DFT results

orthorhombic InI2 (Pnna)
functional: r2SCANh
remark: without LO-TO splitting
highest Γ-point phonon frequency: 192 cm-1

monoclinic Ca2Ge3O8 (C2/m), temperature: 300, mass of: Ge, mass: 118.7
functional: Boltzmann equation in r2SCAN, with Ge's mass set to 118.7
directionally averaged κL at 300 K from the r2SCAN phonon BTE with one element's mass altered: 6.96 W/(m K)
phonon thermal conductivity κph in the highest-κ direction at 300 K, from the Boltzmann equation with r2SCAN and a modified mass for one element: 9.11 W/(m K)
κ_lat along the lowest-conductivity axis (T = 300 K, BTE, r²SCAN, mass of one atomic species changed): 5.70 W/(m K)
ratio of κph along the most conductive direction to that along the least conductive at 300 K with one element assigned a different mass (Boltzmann transport, r²SCAN meta-GGA): 1.60
direction-averaged κL at 300 K without isotope scattering (r2SCAN phonon BTE, modified atomic mass for one element): 7.05 W/(m K)
mean relative phonon linewidth at 300 K (BTE, r2SCAN, one element's mass changed): 2.57 %

tetragonal AlCuBr4 (P-42c)
functional: r2SCAN meta-GGA
shear modulus of elasticity: 8 GPa
E: 20 GPa

orthorhombic GaTi3N (Cmcm)
functional: isotropic Eliashberg theory in r2SCAN
isotropic Eliashberg Tc (r2SCAN, SOC-corrected where applicable): 0.3 K

tetragonal AlSr3O4F (I4/mcm)
functional: r2SCAN meta-GGA
average volume per atom: 14.1 Å³/atom

tetragonal Y2PbO2 (I4/mmm)
functional: r2SCAN+rVV10
reflectance difference between polarizations at 633 nm: 64 points

orthorhombic Pt3Ta (Pmmn)
functional: r2SCAN meta-GGA
magnetic moment per atom: 0.00 μB/atom

tetragonal Bi2NiTi4 (I4/mcm)
functional: r2SCAN meta-GGA
site magnetic moment (max.): 0.50 Bohr magnetons
saturation magnetisation μ_0M_s: 0.00 T
magnitude of the spin polarization at the Fermi level: 0.00 %
energy advantage of parallel spin alignment over the best alternative arrangement: -13 meV per magnetic atom

orthorhombic FeMn3Ge2 (Amm2)
functional: r2SCAN+rVV10
site magnetic moment (max.): 3.58 Bohr magnetons
saturation magnetisation μ_0M_s: 0.00 T
magnitude of the spin polarization at the Fermi level: 0.00 %
energy advantage of parallel spin alignment over the best alternative arrangement: -28 meV per magnetic atom

tetragonal Zn3Mg2SeS4 (I-4m2)
functional: r2SCAN meta-GGA
max. k_t²: 0.8 %
highest longitudinal piezoelectric charge constant: 3.5 pC/N
highest longitudinal piezoelectric stress constant: 0.25 C/m2
largest transverse piezoelectric stress coefficient e31,f of a film clamped in plane: 0.26 C/m2
maximum longitudinal piezoelectric voltage coefficient: 49.9 mV m/N
maximum energy harvesting figure of merit e31,f²/ε: 1.0 GPa

NaInP2Se6 (P-31c), (0001) surface
functional: r2SCAN meta-GGA
specific surface energy: 0.03 J/m²

SiS (Cmc21)
functional: r2SCAN+rVV10
calculated direct gap Eg^dir: 0.48 eV

trigonal In2Pd2Mg (P-3m1)
functional: optB86b-vdW
magnetic moment per atom: 0.00 μB/atom

rhombohedral Bi8Te3 (R-3m)
functional: r2SCAN+rVV10
cutoff MFP giving half of the total lattice thermal conductivity at 300 K by the BTE with the r2SCAN meta-GGA: 17.0 nm
r2SCAN BTE 4ph share of heat-carrying phonon scattering at T = 300 K: 22.3 %

Cu2BeGeSe4 (I-4)
functional: r2SCAN meta-GGA
average volume per atom: 20.3 Å³/atom

tetragonal VNiLiO4 (110) (P4_122)
functional: r2SCAN+U
E_vac − E_VBM: 6.44 eV

rhombohedral ZnNi4Ti3 (11-20) (R-3m)
functional: r2SCAN meta-GGA
specific surface energy: 1.84 J/m²

orthorhombic AuNa2As (Cmcm)
functional: r2SCAN meta-GGA
lattice thermal conductivity along the most conductive direction at 300 K (BTE, r2SCAN): 1.46 W/(m K)

NdSbTe (P4/nmm)
functional: r2SCAN+rVV10
E_f: -1.41 eV/atom

rhombohedral CdMgTeS (R3m)
functional: r2SCAN's bands fitted to HSE06's (with spin-orbit coupling)
Eg of the adopted band structure in HSE06 with spin-orbit interaction: 1.30 eV

monoclinic SnZnCu2Te3Se (Cm)
functional: r2SCAN meta-GGA
cutoff MFP giving half of the total lattice thermal conductivity at 300 K by the BTE with the r2SCAN meta-GGA: 128.4 nm
r2SCAN BTE 4ph share of heat-carrying phonon scattering at T = 300 K: 13.8 %

Zn2SiO4 phase III, temperature: 900, bands: hse06, doping: 19
functional: Boltzmann transport at a constant relaxation time (r2SCAN's bands fitted to HSE06's, with spin-orbit coupling)
CRTA Seebeck coefficient α at 900 K for 10¹⁹ cm⁻³ electron doping: -320 μV K⁻¹
electron conductivity effective mass at 900 K and a carrier concentration of 10¹⁹ cm⁻³: 0.42 m_0
complexity factor at 900 K under 10¹⁹ cm⁻³ electron doping: 0.9
power factor S²σ at optimal electron doping at 900 K for a relaxation time of 10 fs: 13.2 μW/(cm K²)
maximum n-type power factor along the best axis at 900 K (τ = 10 fs): 13.9 μW/(cm K²)
thermoelectric power factor (PF) anisotropy ratio, best/worst axis, with electron doping optimized for the best axis (T = 900 K): 1.1

orthorhombic IrUGe (Pnma)
functional: r2SCAN meta-GGA
site magnetic moment (max.): 1.94 Bohr magnetons
saturation magnetisation μ_0M_s: 0.00 T
magnitude of the spin polarization at the Fermi level: 0.00 %
energy advantage of parallel spin alignment over the best alternative arrangement: -48 meV per magnetic atom
expt.: ordered moment 0.36 μB (orthorhombic TiNiSi-type, antiferromagnetic, for U, neutron diffraction)

tetragonal SnTiO4 (P-42_1m), temperature: 900, bands: hse06, carriers: holes, doping: 19
functional: strained cells' levels (r2SCAN, without spin-orbit coupling)
hole deformation potential: 1.0 eV

tetragonal Sn2Ti6O (110) (I4/mmm)
functional: r2SCAN meta-GGA
specific surface energy: 1.61 J/m²

orthorhombic VMnO4 (Cmcm), temperature: 300, grain: 50
functional: Boltzmann equation in r2SCAN+U+rVV10
remark: without scattering by spins
average lattice thermal conductivity at 300 K from the Boltzmann transport equation with r2SCAN+U: 6.77 W/(m K)
smallest principal value of the lattice thermal conductivity tensor at 300 K from the Boltzmann transport equation with r²SCAN+U: 5.44 W/(m K)
r2SCAN+U Boltzmann-transport phonon thermal conductivity anisotropy factor (highest/lowest direction) at T = 300 K: 1.37
average lattice thermal conductivity at 300 K for a grain size of 50 nm (r2SCAN+U+rVV10): 4.5 W/(m K)

cubic Rh7Ti4Ge6 (Im-3m)
functional: isotropic Eliashberg theory in r2SCAN
isotropic Eliashberg Tc (r2SCAN, SOC-corrected where applicable): 0.0 K

rhombohedral WTl6O12 (R-3)
functional: r2SCAN meta-GGA
average volume per atom: 13.7 Å³/atom

rhombohedral SnCoF6 (01-12) (R-3)
functional: r2SCAN meta-GGA
E_vac − E_VBM: 7.47 eV

Lu2MoO6 (C2/c)
functional: harmonic phonons in HSE06 (as a correction to r2SCAN's)
average vibrational frequency calculated with the HSE06 hybrid functional: 360 cm-1
ZPE (HSE06): 66.9 meV/atom
lowest phonon frequency at cell-doubling wavevectors (HSE06, negative if imaginary): 40 cm-1
HSE06 maximum phonon frequency ω_max: 919 cm-1
per-axis RMS thermal displacement of O atoms at 0 K from HSE06: 0.0563 Å
O mean force constant ⟨F⟩ from HSE06: 234 N/m

tetragonal MoIn2O6 (P4_2/mnm), temperature: 300
functional: Boltzmann equation in the hybrid HSE06
average lattice thermal conductivity at 300 K from the Boltzmann transport equation (HSE06): 5.85 W/(m K)
lowest principal lattice thermal conductivity (LTC) at 300 K from an HSE06 phonon BTE calculation: 5.57 W/(m K)
ratio of maximum to minimum directional lattice thermal conductivity at 300 K from the Boltzmann transport equation with HSE06: 1.08
average fractional linewidth Γ/ω at T = 300 K from the HSE06 phonon BTE: 4.59 %
ratio of coherences' conductivity κC to total lattice thermal conductivity at 300 K (Boltzmann equation, HSE06): 11.80 %

defect chalcopyrite CdAl2Te4 (I-4)
functional: an independent-particle absorption spectrum (r2SCAN, shifted to HSE06's gap)
calculated offset of the absorption edge above Eg: 0.25 eV
birefringence at 589 nm: 0.008
optical constant n at 589 nm: 2.96